compound & symmetry & system & theory & remark & result & lab value \\
\hline
hafnium tantalum niobium oxide HfTa2NbO8 & #44 & uniaxially strained by -3% along [010] & r2SCAN & - & average DOS within approximately ±0.4 eV of the Fermi level 0.299 states/eV per atom; elastic strain energy 13.24 meV atom⁻¹; axial stress under uniaxial loading (tensile positive) -11.17 GPa & - \\
4H-ZnS & - & initial structure: P63mc, variant 2 & PBEsol & - & computed smallest direct gap 2.117 eV & band gap 3.85 eV (4H) \\
wurtzite CdS & #186 & uniaxially strained by -2.4% along [11-20] & PBEsol & without LO-TO splitting & maximum zone-center phonon frequency (no LO-TO splitting) 299 1/cm & CdS (F-43m): highest zone-centre phonon 246 cm⁻¹ (film, 4.1 nm, 100 K, in situ resonant Raman) \\
ordered W0.5Mo0.5S2 & #6 & +2.25% isotropic strain within the (001) plane & rev-vdW-DF2 & - & atomic volume 18.6 Å^3/atom & - \\
Sc2AsPO8 & #119 & -0.75% isotropic strain within the (001) plane & PBEsol & - & direction-averaged hole mass m_h (harmonic mean) 2.826 m_0; elastic strain energy 1.115 meV atom⁻¹; average in-plane stress (tensile positive) -1.948 GPa & - \\
NiCuZn2 & Pmmm & -1.2% biaxial strain in the (010) plane & PET-OMat-S (machine-learned potential) & - & lowest optical phonon frequency at Γ (imaginary shown as negative) 124.3 1/cm & - \\
HoCoNi8Pb2 & I41/amd & - & PBE & - & cell length a 10.12 angstrom; unit-cell parameter c 6.796 angstrom & - \\
lithium tantalum cobalt oxide Li4TaCo3O8 & #166 & uniaxially strained by -4.5% along [0001] & PBEsol & - & atomic volume 8.7 Å^3/atom & - \\
ordered W0.5Mo0.5Al5 & #149 & - & EAM (force field) & - & atomic volume 17.0 Å^3/atom & - \\
tantalum niobium oxide TaNbO5 & #6 & pressurized to 12 GPa & LDA & - & density 7.296 g/cm³; ⟨d_NN⟩ 1.884 angstrom; shortest Ta–neighbor distance in the first coordination shell 1.873 angstrom; volumetric strain -14.00 % & - \\
1T-SnSe2 & #164 & uniaxially strained by +1.5% along [1-100] & r2SCAN+rVV10 & - & elastic strain energy 1.735 meV atom⁻¹; axial stress under uniaxial loading (tensile positive) 1.447 GPa & - \\
CuAuBr2 & R-3m & - & PBEsol & - & average DOS within approximately ±0.2 eV of the Fermi level 0.332 states/eV per atom; average Fermi velocity 3.244 10⁵ m/s & - \\